DFT results

We ran HSE06 on monoclinic K₂SnBr₄ (space group No. 12) and found that its calculated smallest direct gap is 3.278 eV.
We ran HSE12 on the (010) surface plane of monoclinic ordered In₀.₂₅Al₀.₇₅Sb (space group No. 8) (11.1-Å-thick slab) and found that its calculated smallest direct gap is 1.673 eV.
When the (112̄0) surface plane of rhombohedral ordered In₀.₅Al₀.₅Se (space group No. 160) (3.7-Å-thick slab) is calculated with HISS, the calculated smallest direct gap is 1.551 eV.
We ran HSE06 on the (112̄0) surface plane of hexagonal KPbP (space group No. 186) (8.3-Å-thick slab) and found that its calculated smallest direct gap is 0.928 eV.
When the (112̄0) surface plane of trigonal K₂Hg₂AsSb (space group No. 156) (4.7-Å-thick slab) is calculated with HSE06, the calculated smallest direct gap is 1.543 eV.
When the (010) surface plane of monoclinic In₅P₂As₂Sb (space group No. 8) (8.6-Å-thick slab) is calculated with HSE06, the calculated smallest direct gap is 1.609 eV.
We ran HSE06 on the (100) surface of MgZn5O6 (space group C2/m) (12.8 Å film) and found that its calculated smallest direct gap is 2.677 eV.
When the (112̄0) surface plane of hexagonal ZnMoN₂ (space group No. 194) (5.8-Å-thick slab) is calculated with r2SCAN+rVV10, the calculated smallest direct gap is 0.305 eV.
When the (100) surface plane of orthorhombic Cd₂HgTe₃ (space group No. 31) (6.9-Å-thick slab) is calculated with HISS, the calculated smallest direct gap is 2.184 eV.
When bulk SrTiO3 (cubic perovskite) is measured, the smallest direct gap is 3.75 eV (Γ-Γ). When the (112̄0) surface plane of rhombohedral strontium titanium oxide (SrTiO₃) (space group No. 148) (5.4-Å-thick slab) is calculated with HSE06, the calculated smallest direct gap is 5.213 eV.
When the (100) surface of BaBiS2F (space group P4/nmm) (4.2 Å film) is calculated with r²SCAN, the calculated smallest direct gap is 1.650 eV.
We ran HSE12 on the (010) surface plane of monoclinic MgCdSSe (space group No. 6) (18.7-Å-thick slab) and found that its calculated smallest direct gap is 3.198 eV.
When an ultrathin sheet of monoclinic TlCl₂Br (space group No. 8) (2-layer stack) is calculated with HISS+SOC, the calculated smallest direct gap is 3.256 eV.
When the (100) surface plane of tetragonal K₂MgGeS₄ (space group No. 121) (11.4-Å-thick slab) is calculated with HSE06, the calculated smallest direct gap is 4.082 eV.
We ran GGA-PBEsol on the (100) surface of MgCd2Hg2S5 (space group I-4m2) (4.1 Å film) and found that its calculated smallest direct gap is 1.768 eV.
When an ultrathin sheet of orthorhombic HRhS₂ (space group No. 31) (2-layer stack) is calculated with GW (G₀W₀@r2SCAN), the calculated smallest direct gap is 1.380 eV.
When rhombohedral iridium trifluoride (IrF₃) (space group No. 167) is calculated with HSE06, the calculated smallest direct gap is 3.223 eV.
We ran HSE12 on tetragonal Sc₂InAlN₄ (space group No. 123) and found that its calculated smallest direct gap is 2.388 eV.
When fluorite-type radium fluoride is calculated with GGA-PBEsol, the calculated smallest direct gap is 6.190 eV.
We ran r²SCAN on the (11-20) surface of NaIrS2 (space group P-3m1) (9.1 Å film) and found that its calculated smallest direct gap is 0.504 eV.
When bulk BaCeO3 (Pnma) is measured, the optical gap is 3.1 eV (powder, onset of absorption edge, air-annealed, optical transmission). When the (11-20) surface of rhombohedral BaCeO3 (space group R-3c) (9.4 Å film) is calculated with r²SCAN, the calculated smallest direct gap is 2.273 eV.
Experiment gives ZnGeN2 (Pna21) a band gap of 3.2 eV (powder, diffuse reflectance at room temperature). When β-NaFeO2-type zinc germanium nitride is calculated with HSE06, the calculated smallest direct gap is 3.173 eV.
As measured, bulk RhTeCl (C2/m) has a band gap of 0.7 eV (295 K, transmission EELS excitation onset). We ran TASK on an ultrathin sheet of monoclinic RhTeCl (space group No. 12) (1-layer) and found that its calculated smallest direct gap is 1.592 eV.
We ran HSE06 on the (010) surface of SrW2O6 (space group C2/m) (4.4 Å film) and found that its calculated smallest direct gap is 4.043 eV.
As measured, bulk HgSe (F-43m) has a band gap of 0.0 eV (zero-gap material). When the (100) surface plane of orthorhombic mercuric selenide (HgSe) (space group No. 31) (15.8-Å-thick slab) is calculated with PBEsol+D3(BJ), the calculated smallest direct gap is 0.202 eV.
When bulk Bi2Te3 (R-3m) is measured, the smallest direct gap is 0.18 eV. We ran GW (G₀W₀@r2SCAN) on an ultrathin sheet of rhombohedral bismuth(III) telluride (Bi₂Te₃) (space group No. 160) (2-layer stack) and found that its calculated smallest direct gap is 1.093 eV.
When a (010) slab of BeZnSe₂ (approximately 8 Å thick, {110} in cubic notation, with tellurium replacing the outermost selenium) is calculated with HSE12s, the calculated smallest direct gap is 2.029 eV.
When the (110) surface plane of monoclinic Ba₃Pd₂Ge₄ (space group No. 12) (4.0-Å-thick slab) is calculated with HSE06, the calculated smallest direct gap is 0.252 eV.
We ran HISS on the (010) surface plane of orthorhombic Rb₂LiVS₄ (space group No. 70) (9.8-Å-thick slab) and found that its calculated smallest direct gap is 2.290 eV.
When the (112̄0) surface plane of trigonal cesium hexafluoroplatinate(IV) (Cs₂PtF₆) (space group No. 164) (12.4-Å-thick slab) is calculated with HSE03, the calculated smallest direct gap is 4.169 eV.
We ran HSE06 on the (010) surface plane of monoclinic LiMgCl₂Br (space group No. 11) (9.4-Å-thick slab) and found that its calculated smallest direct gap is 5.839 eV.
We ran GGA-PBEsol on the (112̄0) surface plane of rhombohedral KCd₂Zn₂As₃ (space group No. 166) (10.5-Å-thick slab) and found that its calculated smallest direct gap is 0.204 eV.